DFT results

Sn1 Ti3 (space group Pm-3n) was studied in OFR2, where its volume per atom equals 17.6 Å3/atom. Mo2 P3 (space group P-6m2) (ε_biax = +0.75% in the (0001) plane) was studied in DFT (LDA), where its volume per atom equals 15.1 Å3/atom. B19 WIr was studied in DFT-PBEsol, where its volume per atom equals 14.7 Å3/atom. In experiments on WIr (Pmma), the volume is 14.78 Å³/atom (diffraction). Within r2SCAN+rVV10, Hf3 Pt2 S1 Se9 (space group P3m1) (uniaxial strain ε = +1% along [1-100]) is found to have a volume per atom of 23.7 Å3/atom. Within DFT-r2SCAN, Bi1 La1 O6 Zr1 (space group P312) is found to have a volume per atom of 15.2 Å3/atom. Within DFT-PBEsol, Cl6 Hf1 Rb2 (space group R-3) is found to have a volume per atom of 28.6 Å3/atom. Within r2SCAN+rVV10, Cd1 Mg2 O4 Zn1 (space group Amm2) is found to have a volume per atom of 12.8 Å3/atom. Within PET-OMat-S (machine-learned potential), Fe3 La2 Si6 Y1 (space group C2/m) is found to have a volume per atom of 17.6 Å3/atom.